* BaInGa3 intermetallic (No. 119), +1% biaxial strain in the (001) plane: PBEsol volume 24 A^3/atom
* GaAl2BP4 (No. 156): HSE06 calculated min. direct gap 1.574 eV
* calcium silver sulfide CaAg2S2 (No. 139): MS1 m_h* (harmonic average over directions) 0.509 mₑ
* La2CoSn intermetallic (No. 160): LDA formation energy from the elements -0.2 eV per atom
* Mg2Cd3Se5 (R-3m): PBEsol volume 22 A^3/atom
* Sc2ZrPt3 intermetallic (No. 71): HSE06 average DOS within approximately ±0.2 eV of the Fermi level 0.381 states/eV per atom
* tantalum niobium nitride Ta5NbN6 (No. 174): r²SCAN volume 11 A^3/atom
* manganese iron gold carbide Mn3FeAu2C2 (No. 6): r²SCAN+rVV10 (remark: doubtful: it includes the strain energy of another functional's geometry) E_mix (ref. Mn2AuC and Fe2AuC, both R-3m) -2.788 meV per atom
* Ti6IrBi intermetallic (No. 200): PET-OMat-S (machine-learned potential) wavenumber of the lowest-lying optical phonon at the Brillouin zone centre (negative if imaginary) 97.49 cm-1
* NaLiCdTiO4 (No. 82): HSE06+BSE lowest direct exciton binding energy 0.748 eV, optical gap (lowest bright exciton) 4.476 eV, 589 nm refractive index with excitonic contributions included 1.990
* IrAl intermetallic (No. 6): HSE06 volume 14 A^3/atom
* WMoSSe3 (Pmn21): rVV10 wavenumber of the lowest-lying optical phonon at the Brillouin zone centre (negative if imaginary) 22.54 cm-1
* gamma-Mg2GeO4, +1.2% uniaxial strain along [001]: rigid-ion Morse (force field) volume 10 A^3/atom [experiment: unstrained Mg2GeO4 (Fd-3m): volume = 10.01 Å³/atom (diffraction)]
* lithium europium bismuth sulfide Li3EuBi2S6 (No. 12): PBEsol magnetic moment 0.5 Bohr magnetons per atom
* cadmium zinc selenide CdZn3Se4 (No. 115), -0.75% biaxial strain in the (110) plane: PBEsol wavenumber of the lowest-lying optical phonon at the Brillouin zone centre (negative if imaginary) 43.05 cm-1
* ScAgZn2 intermetallic (No. 225): r²SCAN-L average DOS within approximately ±0.2 eV of the Fermi level 0.384 states/eV per atom, avg. Fermi velocity v_F 5.856 10⁵ m/s